First-principles data

## N₂₀Nb₁₅V (space group Cm, no. 8)
r2SCAN meta-GGA results
cell volume per atom: 11.2 A^3/atom

## Bi₂SiTe₄ (space group R3̄m, no. 166)
rev-vdW-DF2 results
cell volume per atom: 31.8 A^3/atom

## MnNd₂NiO₆ (space group P2₁/c, no. 14)
r2SCAN+U results
cell volume per atom: 11.4 A^3/atom

## C11b molybdenum disilicide
r2SCAN+rVV10 results
cell volume per atom: 13.3 A^3/atom
lab value: volume = 13.42 Å³/atom (diffraction)

## As₃GeLi₅ (space group C2/c, no. 15)
r2SCAN meta-GGA results
cell volume per atom: 18.3 A^3/atom

## CuIrZr₂ (space group Pmc2₁, no. 26)
r2SCAN meta-GGA results
cell volume per atom: 18.1 A^3/atom

## HgMg₂Te₃ (space group Cc, no. 9)
r2SCAN+rVV10 results
cell volume per atom: 33.8 A^3/atom

## C₃TaV₅ (space group C2/m, no. 12)
r2SCAN meta-GGA results
cell volume per atom: 11.6 A^3/atom

## Ag16Ga8Al7SbTe32 (space group I-4)
DFT (PBEsol) results
cell volume per atom: 30.2 A^3/atom

## HfP₂S₆ (space group Fdd2, no. 43)
HSE06 hybrid DFT results
cell volume per atom: 28.6 A^3/atom

## Cs₃N₃Re (space group P2₁/c, no. 14)
r2SCAN meta-GGA results
cell volume per atom: 25.2 A^3/atom

## ordered Ga₀.₅Al₀.₅O (space group R3̄m, no. 166)
r2SCAN+rVV10 results
cell volume per atom: 10.2 A^3/atom

## Ag₂CrF₈ (space group P1̄, no. 2)
r2SCAN meta-GGA results
cell volume per atom: 12.7 A^3/atom

## mazorite (barium phosphate)
r2SCAN meta-GGA results
cell volume per atom: 14.7 A^3/atom
lab value: volume = 14.63 Å³/atom (300 K, diffraction)

## HgMgSe₄Zn₂ (space group I4̄2m, no. 121)
r2SCAN+rVV10 results
cell volume per atom: 24.8 A^3/atom

## Hf₅Sb₃ (space group Pnma, no. 62)
r2SCAN+rVV10 results
cell volume per atom: 21.7 A^3/atom